{"formula": "TlSrCsCl₆", "sg": "No. 149", "xc": "HSE12", "calculated E_gap [eV]": 4.2}
{"formula": "ordered Mg₀.₅Cd₀.₂₅Hg₀.₂₅Se", "sg": "No. 6", "case": "cell parameters taken from Mg₂CdHgTe₄", "xc": "DD-r2SCANH", "calculated E_gap [eV]": 2.0}
{"formula": "B2NP", "sg": "P3m1", "case": "+3% biaxial strain in the (11-20) plane, other dimensions held", "xc": "LC-ωPBE", "calculated E_gap [eV]": 6.0}
{"formula": "wolframite-type TaGaO₄", "xc": "MN15-L", "calculated E_gap [eV]": 4.5, "measured": "band gap 4.61 eV (powder, diffuse reflectance)"}
{"formula": "Sn₂Ca₂SiP", "sg": "No. 99", "case": "cell parameters taken from Ca₂Sn₂AsP", "xc": "optB88-vdW", "calculated E_gap [eV]": 0.0}
{"formula": "ordered Cs₀.₅K₀.₂₅Rb₀.₂₅CaSb", "sg": "No. 107", "case": "-1.5% uniaxial deformation along [100], cell otherwise fixed", "xc": "HSE06", "calculated E_gap [eV]": 2.2}
{"formula": "γ-InSe", "sg": "No. 160", "case": "[11̄00]–[0001] shear strain: +3%", "xc": "HSE06+D3", "calculated E_gap [eV]": 1.2, "measured": "unstrained InSe (γ, R3m): band gap 1.25 eV (single crystal, 298 K, PL peak energy, exfoliated multilayer flake about 20 nm thick, photoluminescence)"}
{"formula": "TiSc₂N", "sg": "No. 71", "case": "cell parameters taken from Sc₂ZrN", "xc": "AM05", "calculated E_gap [eV]": 0.0}
{"formula": "InCaI₃", "sg": "No. 63", "xc": "mBJ", "calculated E_gap [eV]": 3.4}
{"formula": "chalcopyrite AgGaSe2", "sg": "I-42d", "case": "at 6 GPa", "xc": "LAK", "calculated E_gap [eV]": 1.4, "measured": "AgGaSe2 (I-42d) at ambient pressure: band gap 1.7 eV (optical absorption edge)"}
{"formula": "GaAuHf", "sg": "No. 216", "case": "(001) biaxial strain, ε∥ = +3%, ε⊥ = 0", "xc": "HSE06", "calculated E_gap [eV]": 0.7}
{"formula": "ordered Hf₀.₅Zr₀.₅S₂", "sg": "No. 164", "case": "superlattice with a 1 + 1 repeat", "xc": "evGW0@r2SCAN", "calculated E_gap [eV]": 2.0}
{"formula": "HgZn7S6Te2", "sg": "P3m1", "case": "+3% biaxial strain in the (0001) plane, other dimensions held", "xc": "GW (G₀W₀@r2SCAN)", "calculated E_gap [eV]": 1.2}
{"formula": "ZrAg₂K₂Se₄", "sg": "No. 12", "xc": "r2SCANh", "calculated E_gap [eV]": 0.9}
{"formula": "SnSe₂", "sg": "No. 122", "case": "-1.5% uniaxial deformation along [110]", "xc": "HSE06", "calculated E_gap [eV]": 2.3, "measured": "unstrained SnSe2 (phase not stated): band gap 1.0 eV (indirect, bulk)"}
{"formula": "CdP₂", "sg": "No. 164", "xc": "SOGGA", "calculated E_gap [eV]": 0.0, "measured": "CdP2 (P43212): band gap 2.02 eV (single crystal, 293 K)"}
{"formula": "Mg2Sn3S3Se2", "sg": "R-3m", "xc": "r²SCAN", "calculated E_gap [eV]": 0.3}
{"formula": "calcite CaCO3", "sg": "R-3c", "case": "+1.5% biaxial strain in the (10-10) plane", "xc": "MN12-SX", "calculated E_gap [eV]": 7.0}
{"formula": "AgPtLu₂", "sg": "No. 123", "xc": "r²SCAN", "calculated E_gap [eV]": 0.0}
{"formula": "ordered Cd₀.₆Hg₀.₄Se", "sg": "No. 119", "case": "-2% uniaxial deformation along [100]", "xc": "HSE06", "calculated E_gap [eV]": 0.7}
{"formula": "V₂Ta₂CN", "sg": "No. 44", "xc": "PBEsol", "calculated E_gap [eV]": 0.0}
{"formula": "ordered Ga₀.₂₅Al₀.₇₅P₀.₅Sb₀.₅", "sg": "No. 160", "xc": "r2SCANh", "calculated E_gap [eV]": 0.6}
{"formula": "GaIr₃", "sg": "No. 123", "xc": "vdW-DF-cx", "calculated E_gap [eV]": 0.0}
{"formula": "ordered Cs₀.₅Rb₀.₅Na₀.₂₅Li₀.₇₅S", "sg": "No. 42", "xc": "MVS", "calculated E_gap [eV]": 3.7}
{"formula": "AgCu₅", "sg": "No. 10", "xc": "PBEsol", "calculated E_gap [eV]": 0.0}
{"formula": "La₄S₂TeSeH₄", "sg": "No. 12", "case": "+0.8% equibiaxial strain in (001)", "xc": "HSE06", "calculated E_gap [eV]": 2.8}
{"formula": "SnAgNaMgS₄", "sg": "No. 82", "case": "+2.4% uniaxial deformation along [001]", "xc": "WC", "calculated E_gap [eV]": 1.4}
{"formula": "Hg4Zn2S3Se3", "sg": "P3m1", "xc": "HSE06", "calculated E_gap [eV]": 0.4}
{"formula": "ordered Cd₀.₅Hg₀.₂₅Zn₀.₂₅Se", "sg": "No. 115", "xc": "PBEsol", "remark": "doubtful: the gap is so narrow that the bands may be crossed or inverted", "calculated E_gap [eV]": 0.1}
{"formula": "ordered YGa₁.₅Al₁.₅", "sg": "No. 47", "xc": "HSE12s", "calculated E_gap [eV]": 0.0}
{"formula": "ordered In₀.₂₅Al₀.₇₅As₀.₅Sb₀.₅", "sg": "No. 160", "case": "-1.5% equibiaxial strain in (0001)", "xc": "HSE06", "calculated E_gap [eV]": 1.2}
{"formula": "GaYO₂S", "sg": "No. 99", "xc": "QSGW", "calculated E_gap [eV]": 4.7}